First-principles data

MgI2O6 (P3), (0001)-plane biaxial strain: +1.6% / HSE06@PBE / calculated smallest direct gap 4.925 eV
AgCu2Sn (Amm2), +2% biaxial strain in the (100) plane, other dimensions held / r2SCAN meta-GGA / density of states within about 0.2 eV of the Fermi level 0.254 states/eV per atom
Na9Sn4 (Cmcm) / PET-MAD-S 1.6 (machine-learned potential) / volume 27.8 Å³ per atom; vs measured: volume 28.99 Å³/atom (diffraction)
MgSiN2 (P3m1), pressurized to 3 GPa / SevenNet-0 (machine-learned potential) / volume 11.0 Å³ per atom